DFT results

Compound & Symmetry & System & Method & Remark & Result & expt. \\
\hline
tetragonal Ti$_2$OsCu$_2$ & No. 139 & - & DFT-PBE & - & calculated band gap 0.0 eV & - \\
tetragonal K$_2$MgCrF$_6$ & No. 123 & element: Cr & r2SCAN+U (U by linear response) & - & r2SCAN+U band gap (on-site term only, from r2SCAN linear response) 5.14 eV & - \\
monoclinic CoCrO(PO$_4$) & No. 15 & - & PBE+U & - & cell volume per atom 11 A^3/atom & - \\
trigonal Hf$_5$Ge$_3$Te$_4$ & No. 164 & - & r2SCAN+rVV10 & - & D$_{calc}$ 9.11 g/cm3; E$_{hull}$ (compound itself excluded from the hull) 12 meV atom⁻¹; E$_{coh}$ per atom 5.48 eV/atom; DOS(E$_F$) 0.22 per eV per atom & - \\
cubic TmPd₆Sb & Fm3̄m & - & DFT (r2SCAN) & 4f moments left out & magnetic moment 0.0 μ_B/atom & - \\
cubic KSbF$_6$ & No. 225 & - & hybrid DFT (HSE06) & - & calculated band gap 8.0 eV & - \\
ferroelectric LiTaO$_3$ & No. 161 & - & hybrid DFT (HSE06) & - & calculated smallest direct band-gap energy E$_g$,dir 5.45 eV; D$_{calc}$ 7.45 g/cm3; E$_{hull}$ (compound itself excluded from the hull) -38 meV atom⁻¹ & smallest direct gap = 4.9 eV (298 K), density = 7450 kg/m³, or 7.45 g/cm³ (single crystal, trigonal 3m) \\
trigonal NiRhH & No. 156 & - & DFT (r2SCAN) & - & magnetic moment 0.4 μ_B/atom & - \\
orthorhombic BaBe$_2$Si$_2$O$_7$ & No. 42 & - & hybrid DFT (HSE06) & - & calculated band gap 7.3 eV & - \\
monoclinic Tl$_2$HgTe$_2$ & No. 14 & - & r2SCAN+rVV10 & - & modulus of rigidity (G) 7 GPa; modulus of elasticity 18 GPa & - \\
rhombohedral TaFe$_4$Ge$_2$ & No. 160 & - & DFT-PBE & - & maximum atomic magnetic moment μ$_{max}$ 2.46 Bohr magnetons; saturation magnetisation μ_0M_s 0.38 T; unsigned degree of spin polarisation at E$_F$ 96 %; FM stabilisation energy against the most favourable competing order -1 meV per magnetic atom & - \\
CsNdTa2O7 & P4/mmm & - & DFT (r2SCAN) & - & D$_{calc}$ 7.27 g/cm3; E$_{hull}$ (compound itself excluded from the hull) 27 meV atom⁻¹ & - \\
monoclinic LiClO$_4$·H$_2$O & No. 5 & - & r2SCAN+rVV10 & - & ΔE$_f$ -0.8 eV/atom & LiClO4(H2O) (phase not stated): formation enthalpy = -697.1 kJ/mol (298 K) \\
cubic Mg$_2$RuZn & No. 216 & - & DFT (r2SCAN) & - & modulus of rigidity (G) 34 GPa; modulus of elasticity 91 GPa & - \\
Ra2AcSbO6 & P21 & - & hybrid DFT (HSE06) & - & ΔE$_f$ -2.5 eV/atom & - \\
monoclinic PNHBr$_5$ & No. 8 & - & r2SCAN+D4 & - & magnetic moment 0.0 μ_B/atom & - \\
monoclinic LiVBr$_4$ & No. 14 & - & r2SCAN+U+rVV10 & - & maximum atomic magnetic moment μ$_{max}$ 1.87 Bohr magnetons; saturation magnetisation μ_0M_s 0.16 T; FM stabilisation energy against the most favourable competing order 1 meV per magnetic atom & - \\
orthorhombic BaCu$_3$O$_4$ & No. 65 & - & DFT (r2SCAN) & - & cell volume per atom 15 A^3/atom & volume = 14.97 Å³/atom (diffraction) \\
rhombohedral K$_3$FeF$_6$ & No. 148 & - & r2SCAN+U & - & calculated smallest direct band-gap energy E$_g$,dir 4.97 eV & - \\
LuW & Pm-3m & - & DFT (r2SCAN) & - & cell volume per atom 21 A^3/atom & - \\
orthorhombic MgNiB & No. 62 & - & DFT-PBE & - & magnetic moment 0.0 μ_B/atom & - \\
cubic CsMgNbO$_4$ & No. 216 & - & DFT (r2SCAN) & - & cell volume per atom 23 A^3/atom & - \\
orthorhombic CsGdZnTe$_3$ & No. 63 & - & DFT (r2SCAN) & - & calculated band gap 1.8 eV & band gap = 2.13 eV (single crystal, single-crystal optical absorption) \\
UNiGe & Imm2 & - & DFT (r2SCAN) & - & magnetic moment 0.0 μ_B/atom & - \\
rhombohedral Li$_2$HfTeO$_6$ & No. 146 & - & PBEsol, quasi-harmonic to first order & - & α$_L$ (directional mean, 300 K, PBEsol) 10.8 ×10⁻⁶ K⁻¹; mean linear CTE (300–1000 K, PBEsol) 13.0 ×10⁻⁶ K⁻¹; average Grüneisen parameter at 300 K (PBEsol) 1.41; (∂P/∂T)_V at 300 K from PBEsol 4.10 MPa/K & - \\
K2SiAs2 & Ibam & - & hybrid DFT (HSE06) & - & calculated smallest direct band-gap energy E$_g$,dir 2.09 eV & - \\
hexagonal Rh$_2$Pt$_7$B & No. 194 & - & DFT (r2SCAN) & - & D$_{calc}$ 18.53 g/cm3; E$_{hull}$ (compound itself excluded from the hull) 10 meV atom⁻¹; E$_{coh}$ per atom 5.78 eV/atom; DOS(E$_F$) 1.39 per eV per atom & - \\
hexagonal Sc$_2$Ir$_3$Sn$_3$ & No. 193 & - & DFT-PBE & - & magnetic moment 0.0 μ_B/atom & - \\
orthorhombic Cr$_2$O$_3$F & No. 38 & - & r2SCAN+U & - & compression modulus 208 GPa & - \\
triclinic Y$_5$Pd$_4$ & No. 2 & - & DFT (r2SCAN) & - & D$_{calc}$ 6.55 g/cm3; E$_{hull}$ (compound itself excluded from the hull) 35 meV atom⁻¹; E$_{coh}$ per atom 4.90 eV/atom; DOS(E$_F$) 0.73 per eV per atom & - \\
cubic Co$_6$PdPt & No. 225 & - & DFT (r2SCAN) & - & D$_{calc}$ 11.23 g/cm3; E$_{hull}$ (compound itself excluded from the hull) 43 meV atom⁻¹; E$_{coh}$ per atom 4.79 eV/atom; DOS(E$_F$) 0.67 per eV per atom & - \\
cubic SrMnO$_3$ & No. 221 & - & hybrid DFT (HSE06) & - & calculated smallest direct band-gap energy E$_g$,dir 1.94 eV & SrMnO3 (4H hexagonal perovskite, P63/mmc): band gap = 2.5 eV (film, UV-Vis transmission) \\